{"compound": "HfZrO4", "space_group": "P-4m2", "system": "-3% uniaxial strain along [001]", "method": "GW (G0W0 from LDA)", "computed direct band gap [eV]": 5.830}
{"compound": "copper cobalt antimonide (Cu3CoSb2)", "space_group": "P4mm, #99", "method": "MACE-MPA-0 (machine-learned potential)", "bulk modulus B [GPa]": 106}
{"compound": "Li3Mg3Ag2", "space_group": "Amm2", "system": "+1% biaxial strain in the (001) plane", "method": "PBEsol", "lattice constant a [Å]": 4.859, "b [Å]": 5.948, "c-axis length [Å]": 10.10, "mass density [g cm⁻³]": 3.522, "average nearest-neighbor distance [Å]": 2.853, "minimum first-shell coordination distance d_min of Mg [Å]": 2.809}
{"compound": "CuAl", "space_group": "P4/mmm", "method": "PBE+rVV10L", "mean atomic volume [Å3/atom]": 13.4, "expt.": "CuAl (C2/m): volume 14.03 Å³/atom (diffraction)"}
{"compound": "MgSiO3 (magnesium metasilicate)", "space_group": "C2/m, #12", "method": "PBEsol", "lattice constant a [Å]": 10.69, "b [Å]": 2.800, "c-axis length [Å]": 6.336, "mass density [g cm⁻³]": 3.635, "average nearest-neighbor distance [Å]": 1.777, "conventional-cell β [°]": 104.8, "expt.": "MgSiO3 (phase not stated): density 3.192 g/cm³ (298 K, monoclinic crystals)"}
{"compound": "scandium yttrium aluminum nitride (Sc3YAl2N6)", "space_group": "Cm, #8", "method": "PET-OMAD-S (machine-learned potential)", "bulk modulus B [GPa]": 144}
{"compound": "Zn8S2Se3Te3", "space_group": "Pmm2, #25", "method": "SevenNet-0 (machine-learned potential)", "frequency of the lowest Γ-point optical mode (negative values denote imaginary frequencies) [cm-1]": -102.3}
{"compound": "potassium zinc telluride (K6ZnTe4)", "space_group": "P63mc, #186", "method": "PET-MAD-S 1.6 (machine-learned potential)", "frequency of the lowest Γ-point optical mode (negative values denote imaginary frequencies) [cm-1]": 42.34}
{"compound": "BiAsSe2Te", "system": "2D sheet", "method": "PBEsol", "electron affinity (EA) [eV]": 4.88}
{"compound": "TlPbI3", "space_group": "Pm-3m", "method": "BLYP", "ν_VRH": 0.338}
{"compound": "CdCl2 (cadmium chloride)", "space_group": "Pnnm, #58", "method": "PBEsol", "mass density [g cm⁻³]": 4.157, "average nearest-neighbor distance [Å]": 2.597, "lattice constant a [Å]": 5.971, "b [Å]": 6.323, "c-axis length [Å]": 3.878, "mean distance between the cadmium site and the 6 closest atoms [Å]": 2.624, "expt.": "CdCl2 (R-3m): density 4.05 g/cm³ (298 K)"}
{"compound": "W2S3Se", "space_group": "P3m1, #156", "system": "+2.4% biaxial strain in the (0001) plane", "method": "PBE+D3(BJ)", "lattice strain perpendicular to the (0001) planes [%]": -0.783}